1. GaAl2P2As (I-4m2): GFN1-xTB (tight binding) (remark: without LO-TO splitting) top optical phonon 400 cm-1
2. GaAlN2 (R3m): DFT-PBEsol (remark: without LO-TO splitting) top optical phonon 707 cm-1
3. NbCo2Al (P4/mmm, no. 123), at the lattice parameters of NbRu2Al: DFT (LDA) (remark: without LO-TO splitting) top optical phonon 287 cm-1
4. InYNAs (P3m1, no. 156): DFT-PBEsol (remark: without LO-TO splitting) top optical phonon 468 cm-1
5. RuPtAgTi (F-43m): DFT-r2SCAN (remark: without LO-TO splitting) top optical phonon 197 cm-1
6. D022 VAl3 (I4/mmm), -2.4% uniaxial strain along [110], other dimensions held: MACE-MPA-0 (machine-learned potential) (remark: without LO-TO splitting) top optical phonon 369 cm-1
7. zinc-blende AlAs (F-43m), -1% biaxial strain in the (111) plane: DFT-PBEsol (remark: without LO-TO splitting) top optical phonon 360 cm-1; vs expt.: unstrained AlAs (zinc blende, F-43m): highest zone-centre phonon 363 cm⁻¹ (Raman)
8. α-Ti (P63/mmc): PET-OMAD-S (machine-learned potential) (remark: without LO-TO splitting) top optical phonon 228 cm-1